Calculations on Sn replacing Bi (SnBi) in Hf3Zr3ZnBi2 (space group P31m) (1 in 12) with DFT (r2SCAN) yield a lattice parameter along the a axis of 7.702 angstrom, a lattice parameter c of 3.892 angstrom, a doped-site bond distance d_avg, averaged over the 9 nearest neighbours of 3.016 angstrom and a volume change per atom of -0.219 %.

Calculations on Se substituting for Te in Y2TeS (space group R3m) (1 in 13) with DFT (PBEsol) (remark: doubtful: the average over energy may be far from the value at the Fermi level itself, and can even change the other way) yield a density of electronic states g(E) within roughly 0.4 eV on either side of the Fermi level of 0.281 states/eV per atom.

With DFT (PBEsol), we obtain for Ru5Ir (space group P-62m) a lowest optical phonon frequency at Γ (imaginary shown as negative) of 165.0 1/cm.

With DD-r2SCANH, we obtain for a neutral Zn interstitial in Mg3Cd3Zn2S8 (space group P-4) (32-atom cell) a calculated largest eigenvalue gap in the neighborhood of the Fermi level of 1.639 eV and a calculated E_gap (HOMO-LUMO) of 1.633 eV.

Calculations on Ir replacing Pt (IrPt) in Pt2NiZn (space group I4/mmm) (1 in 16) with MACE-MPA-0 (machine-learned potential) yield a substitutional energy of 0.70 eV.

Calculations on the (100) surface of LaPtRhGe2 (space group P4/nmm) (8.5 Å film) with DFT (r2SCAN) yield a mean nearest-neighbour distance of 2.588 angstrom, a film thickness (nucleus to nucleus) of 6.915 angstrom and a shortest interatomic distance of 2.400 angstrom.

Calculations on As replacing Se (AsSe) (next to 2 Hg and 2 Zn) in CdHg2Zn2Se5 (space group F222) (1 in 15) with DFT (r2SCAN) yield a substitutional energy of 1.66 eV.

Calculations on K5LiAs2 (space group R-3m) with DFT (PBEsol) (remark: doubtful) yield a hole effective mass mh* harmonically averaged over directions of 1.938 m_0.

Calculations on the (110) surface of Pt3Ni (space group Pmmm) (8.8 Å film) with WC yield a density of electronic states g(E) within roughly 0.2 eV on either side of the Fermi level of 1.794 states/eV per atom, a spin polarization around the Fermi energy of -30.47 % and a highest spin moment of any atom of 0.837 μ_B.

With hybrid DFT (HSE06), we obtain for CaF2 (calcium fluoride) (space group P-62m) a calculated largest eigenvalue gap in the neighborhood of the Fermi level of 9.376 eV and a calculated E_gap (HOMO-LUMO) of 9.376 eV. Experiment gives CaF2 (Fm-3m) a band gap of 12.0 eV (approximate value).

With DFT (PBEsol), we obtain for the (0001) surface of MoGe2 (molybdenum digermanide) (space group P6222) (9.0 Å film) a vacuum work function of 4.35 eV.

Calculations on Cu5Si (pentacopper silicide) (space group P-62m) with DFT (LDA) yield a density of electronic states g(E) within roughly 0.4 eV on either side of the Fermi level of 0.321 states/eV per atom.

Calculations on Pd replacing Pt (PdPt) (site 2 of 5) in Pt12GaSn3 (space group P4/mmm) (1 in 24) with DFT (r2SCAN) yield a lattice parameter along the a axis of 4.000 angstrom, a lattice parameter c of 15.95 angstrom, a doped-site bond distance d_avg, averaged over the 12 nearest neighbours of 2.839 angstrom and a volume change per atom of -0.099 %.

Calculations on the (110) V2CrCo surface (space group P4/mmm) (4.1 Å film) with DFT (r2SCAN) (remark: doubtful) yield a γ_surf of 2.67 J m⁻².

With DFT (r2SCAN), we obtain for a neutral In vacancy (VIn) (site 1 of 3) in SrPd6In6 (space group C2/m) (26-atom cell) an average nearest-neighbor outward relaxation at the defect site of -0.030 angstrom and a maximum host-atom displacement Δr_max of 1.677 angstrom.

Calculations on the (11-20) surface of V4AgGaC2 (space group P-6m2) (7.2 Å film) with WC (remark: doubtful: it includes the strain energy of another functional's geometry) yield a γ_surf of 2.98 J m⁻².

Calculations on a neutral Cu interstitial defect (Cu_i) in US2O9 (space group P-1) (24-atom cell) with SCAN+rVV10 yield a net spin magnetic moment per cell of 1 μ_B and a highest spin moment of any atom of 0.552 μ_B.

With DFT (r2SCAN), we obtain for SrRhF6 (space group R-3m) a net magnetic moment μ of 0.12 Bohr magnetons per atom.

With vdW-DF2, we obtain for the (100) WCoNi2 surface (space group I4/mmm) (3.5 Å film) (remark: doubtful: it includes the strain energy of another functional's geometry) a γ_surf of 2.40 J m⁻².

Calculations on Sr replacing Na (SrNa) in NaTl2MnCl6 (space group I4/m) (1 in 5) with DFT (r2SCAN) yield a net spin magnetic moment per cell of 21 μ_B and a highest spin moment of any atom of 3.944 μ_B.

With hybrid DFT (HSE06), we obtain for the (100) surface of CsAgCl2 (space group P4/nmm) (9.9 Å film) a CBM depth below vacuum of 2.42 eV.

Calculations on Pt replacing Ni (PtNi) (next to 3 Ge) in La2Ni2GeSi (space group P-6m2) (1 in 8) with DFT (r2SCAN) yield a lattice parameter along the a axis of 4.110 angstrom, a lattice parameter c of 8.693 angstrom, a doped-site bond distance d_avg, averaged over the 3 nearest neighbours of 2.506 angstrom and a volume change per atom of 1.228 %.

With DFT (r2SCAN), we obtain for Rb2Cu2HfTe4 (space group C222) a hole effective mass mh* harmonically averaged over directions of 0.793 m_0.

Calculations on a (010) film of CN (about 11 Å thick) with DFT (PBEsol) yield a vacuum work function of 4.17 eV.

With DFT (LDA), we obtain for SrRu2SiP (space group I4mm) a density of electronic states g(E) within roughly 0.4 eV on either side of the Fermi level of 0.443 states/eV per atom.

Calculations on a neutral N vacancy (VN) (site 4 of 6) in ZrTiN2 (space group P4mm) (48-atom cell) with DFT (r2SCAN) yield a density of electronic states g(E) within roughly 0.4 eV on either side of the Fermi level of 0.411 states/eV per atom.

Calculations on In replacing Se (InSe) (site 2 of 3) in HfSe3 (hafnium triselenide) (space group P21/m) (1 in 24) with r2SCAN+D3(BJ) yield a lattice parameter along the a axis of 5.323 angstrom, a unit-cell parameter b of 3.713 angstrom, a lattice parameter c of 9.755 angstrom, an average distance from the impurity site to its closest neighbour of 2.767 angstrom and a volume change per atom of 0.545 %.

With optB88-vdW, we obtain for In4Ag7AuBi2Sb2 (space group Cm) (remark: doubtful: it includes the strain energy of another functional's geometry) a heat of formation of 0.07 eV/atom.

With r2SCAN+rVV10, we obtain for the (010) surface of TiRu3Al2 (space group Cmmm) (12.7 Å film) a γ_surf of 2.63 J m⁻².

Calculations on dolomite-type CaB2SnO6 with DFT (LDA) yield a heat of formation of -2.66 eV/atom.

Calculations on the (100) Sc3Ir2Cu surface (space group Cmmm) (6.8 Å film) with hybrid DFT (HSE06) (remark: doubtful: it includes the strain energy of another functional's geometry) yield a γ_surf of 1.64 J m⁻².

Calculations on WB2 (tungsten diboride) (space group R-3m) with r2SCAN-L yield a calculated bandgap of 0.00 eV. When WB2 (P63/mmc) is measured, the band gap is 0 eV (metallic, no gap).